Computed values

When Pb3Au2O5F2 (I4/mmm) is calculated with GGA-PBEsol, the enthalpy of formation is -0.79 eV atom⁻¹.

When Bi2IBr (Cm, #8) is calculated with PBE+D3(BJ), the shortest Bi–X distance (X in the first shell) is 2.948 Å and the longest Bi–neighbour distance in the first coordination sphere is 3.109 Å.

When Sc2GaN3 (C2/m) is calculated with GGA-PBEsol, the calculated band gap is 0.55 eV.

We ran PBEsol+D3(BJ) on K2SeBr6 (Fm-3m, #225) (uniaxial strain ε = +1% along [110]) (remark: doubtful) and found that its hole eff. mass (directional harmonic avg.) is 0.845 mₑ.

We ran GGA-PBEsol on HfZrO4 (I4_1/a, #88) and found that its relative energy E_rel (reference: I-4m2 structure) is -9.92 meV/atom.

We ran r2SCAN meta-GGA on L12 YIn3 and found that its lowest q = 0 optical phonon frequency ν_opt (minus sign if imaginary) is 90.56 cm⁻¹.

We ran GGA-PBEsol on Ba2ZrTiO6 (Amm2, #38) (under biaxial strain of +3% in the (001) plane) and found that its hole eff. mass (directional harmonic avg.) is 1.259 mₑ, its strain energy per atom is 22.18 meV/atom and its average of the two in-plane principal stresses (tension taken as positive) is 8.311 GPa.

When SrZrPd2Bi2 (R3m) is calculated with PET-OMat-S (machine-learned potential) (remark: without LO-TO splitting), the highest-frequency Γ mode without LO–TO splitting is 182 cm⁻¹.

We ran rigid-ion Morse (force field) on MgZnSnO4 (Imma, #74) (P = 6 GPa) and found that its atomic volume is 11.0 Å3/atom.

We ran DFT-LDA on Mn3Pt (P6_3/mmc, #194) and found that its atomic volume is 11.2 Å3/atom. In experiments on Mn3Pt (Pm-3m), the volume is 14.08 Å³/atom (diffraction).

We ran r2SCAN+D3(BJ) on rocksalt GaN (Fm-3m, #225) and found that its enthalpy of formation is -0.28 eV atom⁻¹. In the lab, GaN (P63mc) shows a formation enthalpy of -100 kJ/mol.

When Sr2HfMnO6 (P4/mmm) (at 15 GPa) is calculated with GGA-PBEsol (remark: not the ground state), the (V − V_0)/V_0 is -7.004 %.

We ran r2SCAN meta-GGA on ZrCo6Ge3Si3 (P-6m2) (remark: doubtful: the average over energy may be far from the value at the Fermi level itself, and can even change the other way) and found that its N(E) within ~0.4 eV of E_F is 0.559 states/eV per atom.

When PdAu2InSn (P3m1, #156) is calculated with GGA-PBE, the density ρ is 11.27 g/cc, the mean nearest-neighbour (NN) spacing is 2.774 Å, the unit-cell edge length a is 4.635 Å, the length of lattice vector c is 5.811 Å and the average of the 6 shortest interatomic distances from the Pd site is 2.921 Å.

We ran GW (G0W0 from PBE) on MgZnO2 (P3m1, #156) (uniaxial strain ε = +2.4% along [0001]) and found that its calculated smallest valence-to-conduction band gap at the same k-point is 3.329 eV. In experiments on MgZnO2 (alloy, P63mc), the band gap is 4.5 eV (film).

We ran GGA-PBE on MgSc2HfO6 (Imm2) (remark: doubtful: it includes the strain energy of another functional's geometry) and found that its enthalpy of formation is -3.22 eV atom⁻¹.